DFT results

Ru3Cu2NiAl6 [Cmmm], -1.2% axial strain in the [010] direction / rev-vdW-DF2 / density of states within about 0.4 eV of the Fermi energy 0.296 states/eV per atom
aluminum nitride, +2.4% axial strain in the [0001] direction / DFT-PBEsol / mean atomic volume 10.6 A^3/atom; vs measured: unstrained AlN (P63mc): volume 10.43 Å³/atom (diffraction)
Se [C2/m] / DFT-PBE (remark: doubtful) / unit-cell parameter c 5.177 Å
Mg2GeZnO4 [P4mm] / AM05 / harmonic mean of the directional hole effective masses 1.479 m₀
ScInAl2O6 [R3] / HSEsol / calculated minimum direct band gap 5.161 eV
YNi3Sn2 [P-62m] / DFT-PBE / mean atomic volume 17.6 A^3/atom
cuprite (copper(I) oxide) / MACE-MPA-0+D3(BJ) (machine-learned potential) / lowest optical phonon frequency at Γ (imaginary shown as negative) 50.51 1/cm
sodium tetrathiostannate [P-42_1c], -2% axial strain in the [110] direction / DFT (LDA) / electron effective mass m* 0.28 m₀